1. ScIn3GaN5 (space group Imm2): r²SCAN lattice constant a 3.447 Å, lattice constant b 3.450 Å, lattice constant c 24.32 Å, density 6.077 g/cm³, mean distance to the nearest neighbour 2.095 Å, shortest distance between two atoms 2.001 Å
2. Zr$_4$NbPd$_3$, (110)-oriented film, about 7 Å thick: PBEsol lattice constant a 4.813 Å, lattice constant b 12.69 Å, mean distance to the nearest neighbour 2.783 Å, height between the outermost atoms 4.837 Å
3. Mg$_2$InSbN$_4$ (space group Pmn2$_1$, No. 31), Na at the Mg position, 1 in 16: r²SCAN lattice constant a 6.829 Å, lattice constant b 5.980 Å, lattice constant c 5.506 Å, mean distance from the doped site to its 4 nearest neighbours 2.300 Å, change in volume per atom 0.933 %
4. Sc$_6$In$_2$O (space group Fm$\bar{3}$m, No. 225), Si at the In position, 1 in 8: r²SCAN lattice constant a 8.931 Å, mean distance from the doped site to its 12 nearest neighbours 3.074 Å, change in volume per atom -1.479 %
5. BaIrP (space group P2$_1$3, No. 198), Se at the P position, 1 in 8: r²SCAN lattice constant a 6.526 Å, mean distance from the doped site to its 3 nearest neighbours 2.490 Å, change in volume per atom 1.133 %
6. B-Ta2O5 (space group C2/c): r²SCAN lattice constant a 12.85 Å, lattice constant b 4.873 Å, lattice constant c 5.542 Å, β of the conventional cell 103.8 °; vs measured: a = 12.785, b = 4.854, c = 5.528 Å (X-ray powder diffraction, on the paper's own axes)
7. NbPt3Al2 (space group P4/mmm): r²SCAN lattice constant a 2.829 Å, lattice constant c 11.19 Å, density 13.58 g/cm³, mean distance to the nearest neighbour 2.676 Å, shortest distance between two atoms 2.635 Å
8. Ag2Cu2TiS4 (space group I-42m), Sc substituting for Ti, 1 in 4: r²SCAN lattice constant a 5.555 Å, lattice constant c 11.70 Å, mean distance from the doped site to its 4 nearest neighbours 2.392 Å, change in volume per atom 1.095 %
9. CoPt$_5$ (space group P$\bar{6}$2m, No. 189), Au at the Pt position (next to 2 Co and 10 Pt), 1 in 30: r²SCAN lattice constant a 4.772 Å, lattice constant c 4.550 Å, mean distance from the doped site to its 12 nearest neighbours 2.790 Å, change in volume per atom 0.546 %
10. SnGe$_{11}$ (space group P31m, No. 157), Sb at the Ge position (site 3 of 5), 1 in 66: r²SCAN lattice constant a 7.066 Å, lattice constant c 6.677 Å, mean distance from the doped site to its 4 nearest neighbours 2.698 Å, change in volume per atom 1.214 %
11. famatinite Cu$_3$SbS$_4$, Pb at the Cu position (site 2 of 2), 1 in 12: r²SCAN lattice constant a 5.453 Å, lattice constant c 10.97 Å, mean distance from the doped site to its 4 nearest neighbours 2.768 Å, change in volume per atom 5.287 %
12. Cs$_3$NaS$_2$ (space group P$\bar{4}$m2, No. 115): HSE06 lattice constant a 5.579 Å, lattice constant c 7.863 Å, density 3.296 g/cm³, mean distance to the nearest neighbour 3.387 Å, mean distance from Na to its 4 nearest neighbours 3.333 Å
13. ScInN$_2$ (space group Pmma, No. 51): r²SCAN lattice constant a 6.459 Å, lattice constant b 3.249 Å, lattice constant c 9.156 Å, density 6.492 g/cm³, mean distance to the nearest neighbour 2.251 Å, shortest distance between two atoms 2.203 Å
14. Nb5Ru (space group C2/m), Mo substituting for Nb (site 1 of 3), 1 in 20: PBEsol lattice constant a 4.576 Å, lattice constant b 13.60 Å, lattice constant c 3.206 Å, mean distance from the doped site to its 8 nearest neighbours 2.759 Å, change in volume per atom -0.506 %
15. LuHOSe (space group P2$_1$/m, No. 11): HSE06 lattice constant a 5.615 Å, lattice constant b 3.935 Å, lattice constant c 6.375 Å, density 7.005 g/cm³, mean distance to the nearest neighbour 1.751 Å, mean distance from Lu to its 3 nearest neighbours 2.315 Å
16. Cs$_5$AuO$_2$Se (space group P4/mmm, No. 123): r²SCAN lattice constant a 5.899 Å, lattice constant c 9.702 Å